DFT results

With TASK, we obtain for LiErS2 in R-3m a largest atomic spin magnetic moment of 2.859 μ_B.
With HSE06, we obtain for TlMnCl3(010) in Pnma (7.5 Å film) a largest atomic spin magnetic moment of 4.564 μ_B.
With HSE06, we obtain for YbMnSb2 in P4/nmm a largest atomic spin magnetic moment of 4.292 μ_B. As measured, YbMnSb2 (orthorhombic Pnma) has an ordered moment of 3.17 μB (single crystal, for Mn, single-crystal neutron diffraction).
Calculations on NaCuF3(001) in Pnma (5.4 Å film) with PBEsol+U (remark: doubtful: the run may have ended in a false, metastable or unconverged electronic or spin state) yield a largest atomic spin magnetic moment of 0.000 μ_B.
With PBEsol+D3(BJ), we obtain for CuAsF5 in C2/c (remark: not the ground state; doubtful) a largest atomic spin magnetic moment of 0.627 μ_B.
With HISS, we obtain for Y3IrO7 in Cmcm a largest atomic spin magnetic moment of 1.149 μ_B.
With PBEsol, we obtain for Cs2V5O13 in I4mm (remark: doubtful: the moment doesn't fit the electron count, so bands are partly filled on this k-mesh) a largest atomic spin magnetic moment of 0.348 μ_B.
With r²SCAN, we obtain for CsFeF4 in Pbcm (remark: not the ground state; doubtful) a largest atomic spin magnetic moment of 4.148 μ_B.
Calculations on BaTi2AlO6 in Cm with r²SCAN yield a largest atomic spin magnetic moment of 0.643 μ_B.
Calculations on GdNbO4 in C2/c with PBEsol yield a largest atomic spin magnetic moment of 6.809 μ_B.
With HSEsol, we obtain for Tl2ReCl2Br4 in C2/m (remark: not the ground state) a largest atomic spin magnetic moment of 2.590 μ_B.
With r2SCAN0, we obtain for a neutral chromium vacancy in NaLi2CrO4 in I-42m (32-atom cell) a largest atomic spin magnetic moment of 0.870 μ_B.
With HSE03, we obtain for MgMoF6 in C2/m a largest atomic spin magnetic moment of 1.271 μ_B.
With HSE06, we obtain for AmCl3(10-10) in P6_3/m (12.7 Å film) a largest atomic spin magnetic moment of 5.782 μ_B.
Calculations on RbCeS2 in R-3m with HSE06 yield a largest atomic spin magnetic moment of 0.983 μ_B.
With PBEsol, we obtain for Cs2RuF2I3Br in Fmm2 a largest atomic spin magnetic moment of 1.522 μ_B.
Calculations on CuHgF5 in P-1 with BLYP yield a largest atomic spin magnetic moment of 0.820 μ_B.
With LDA+U, we obtain for La3FeO6 in Cmc2_1 a largest atomic spin magnetic moment of 3.988 μ_B.
With r2SCAN+rVV10, we obtain for a two-dimensional crystal of TlCrO2Cl2 in Pmm2 (2 layers) a largest atomic spin magnetic moment of 2.627 μ_B.
Calculations on In2MnTi2S6 in C2/m with LAK yield a largest atomic spin magnetic moment of 4.308 μ_B.
With r2SCAN+rVV10, we obtain for CsRbMn2Br6 in P-6m2 (remark: not the ground state) a largest atomic spin magnetic moment of 4.582 μ_B and an alloy formation enthalpy from the P63/mmc parent compounds CsMnBr3 and RbMnBr3 of 1.078 meV atom⁻¹.
With PBEsol+SOC, we obtain for a (001) film of Y2O3 (about 13 Å thick, with Gd for the outermost Y) a largest atomic spin magnetic moment of 6.714 μ_B and a maximum absolute site-resolved orbital moment m_orb of 0.026 μ_B.
Calculations on a tin substitutional on indium in Np2Pd2In in P4/mbm (1 in 6) with r²SCAN (remark: not the ground state) yield a largest atomic spin magnetic moment of 3.819 μ_B.
With r2SCAN+rVV10, we obtain for CaCoF4 in I41/a a largest atomic spin magnetic moment of 2.653 μ_B.